Computed values

Mo3Rh2Ni (P-6m2) | HSE | volume: 13.9 Å³ per atom
Ba2SrCa (Cmmm) | r²SCAN | volume: 56.4 Å³ per atom
Ca2Al3GaTe8 (Pm) | GGA-PBEsol | volume: 30.4 Å³ per atom
Ag2GeS3 (Cc) | HSE | volume: 22.6 Å³ per atom; vs experiment: Ag2GeS3 (Cmc21): volume = 22.06 Å³/atom (diffraction)
CaAuAs (Cmc21) | PET-OMat-S+D3(BJ) (machine-learned potential) | volume: 21.5 Å³ per atom
GaAl5P6 (Pmm2) | LDA | volume: 20.1 Å³ per atom
VW (P21/m) | HISS | volume: 14.4 Å³ per atom
Li2SnSSe2 (Imm2) | GGA-PBEsol | volume: 23.8 Å³ per atom